PBEsol run on AuSc5S8 (F-43m, cubic), using the Sc5AgS8 cell parameters finished: calculated smallest direct gap = 0.849 eV
HSE06 run on CdBeSe2 (Cm, monoclinic), pressurized to 1.5 GPa finished: calculated smallest direct gap = 2.534 eV
HSE06 run on ZnHgSe2 (Pmc2_1, orthorhombic) finished: calculated smallest direct gap = 0.914 eV
MS2 run on SnGeSe4 (C2, monoclinic), ε_[100] = -1%, uniaxial finished: calculated smallest direct gap = 1.973 eV
HSE06 run on Zn4Cd3Se7 (R3m, rhombohedral) finished: calculated smallest direct gap = 1.708 eV
DD-r2SCANH run on HgCd2MgSe4 (I-42m, tetragonal) finished: calculated smallest direct gap = 1.903 eV
LDA run on TeO2 (Fdd2, orthorhombic) finished: calculated smallest direct gap = 3.878 eV; vs experiment: TeO2 (alpha-TeO2 (paratellurite), P41212): smallest direct gap 3.79 eV (powder, diffuse reflectance spectroscopy)
GW (G0W0@r2SCAN) run on Be2MgP2 (P-3m1, trigonal) finished: calculated smallest direct gap = 3.753 eV
WC run on Sc2S3 (R-3c) finished: calculated smallest direct gap = 1.656 eV; vs experiment: Sc2S3 (Fddd): band gap 2.8 eV
r2SCAN run on NaK3Rb2O2Te (Pmm2, orthorhombic) finished: calculated smallest direct gap = 0.865 eV
HSE06 run on AlB5N6 (R3, rhombohedral) finished: calculated smallest direct gap = 7.035 eV
r2SCAN run on CuAu-ordered CuInTe2 (P-4m2) finished: calculated smallest direct gap = 0.307 eV; vs experiment: CuInTe2 (I-42d): band gap 0.95 eV
SCAN run on PbCs2BrI3 (Immm, orthorhombic), +1.6% (001) biaxial strain, out-of-plane dimension fixed finished: calculated smallest direct gap = 2.153 eV
rVV10 run on KRb3I4 (Cmmm, orthorhombic), -1% equibiaxial strain in (001) finished: calculated smallest direct gap = 3.428 eV
GW (G0W0@r2SCAN) run on SeO2 (P4_2/mbc, tetragonal), +1.5% shear, axes [110] and [001] finished: calculated smallest direct gap = 5.827 eV
HSEsol run on rock-salt BaO (Fm-3m), at 8 GPa finished: calculated smallest direct gap = 2.884 eV; vs experiment: BaO (NaCl type, Fm-3m) at ambient pressure: smallest direct gap 3.98 eV (single crystal, 2 K, direct gap at X point)
HSE06 run on In4CdSb4S (R3m, rhombohedral) finished: calculated smallest direct gap = 0.269 eV
GW (G0W0@r2SCAN) run on YCd2PO6 (R-3, rhombohedral) finished: calculated smallest direct gap = 3.671 eV
r2SCAN run on SiO2 (Ibam, orthorhombic), -1.2% equibiaxial strain in (010) finished: calculated smallest direct gap = 6.633 eV; vs experiment: unstrained SiO2 (P42/mnm): optical gap 8.75 eV (single crystal, 290 K, optical absorption threshold)
HSE06 run on Y2AlInO6 (P21/c) finished: calculated smallest direct gap = 5.861 eV
TASK run on TiBaN2 (I-42d, tetragonal), pressurized to 10 GPa finished: calculated smallest direct gap = 2.850 eV
HSE06 run on K2TeS3 (Cc, monoclinic), using the Ag2TeS3 cell parameters finished: calculated smallest direct gap = 2.209 eV
mBJ run on BiPbO2F (P2_1/m, monoclinic), +1.5% uniaxial deformation along [001], cell otherwise fixed finished: calculated smallest direct gap = 3.319 eV
PBEsol run on TiSiO4 (F-43m, cubic) finished: calculated smallest direct gap = 4.361 eV